Simulation summary

PBEsol predicts that Ca2La2O2S3 [C2/m] (remark: doubtful: it relaxed to a cell whose proportions differ from the given one's by over 8%) has an average volume per atom of 22.7 Å³ per atom. PET-MAD-S 1.6 (machine-learned potential) predicts that LiCu3TiTe4 [P-43m] has an average volume per atom of 25.1 Å³ per atom. r2SCAN gives Zr6Ta3Ir2Rh [Cmmm] an average volume per atom of 19.0 Å³ per atom. AM05 gives CuSn2 [Pnnm] an average volume per atom of 21.7 Å³ per atom. r2SCAN predicts that YAlGe [Cmcm] has an average volume per atom of 22.6 Å³ per atom. In experiments on it, the volume is 20.31 Å³/atom (diffraction). PBEsol predicts that Mg6NiPtPd4 [I4/mmm] (+1.6% uniaxial strain along [001]) has an average volume per atom of 15.2 Å³ per atom. r2SCAN gives MnCoIrSn [Pmmm] (remark: doubtful: it relaxed to a cell whose proportions differ from the given one's by over 8%) an average volume per atom of 14.7 Å³ per atom. PET-MAD-S 1.6 (machine-learned potential) gives Sc4As3S [Cmmm] an average volume per atom of 19.9 Å³ per atom.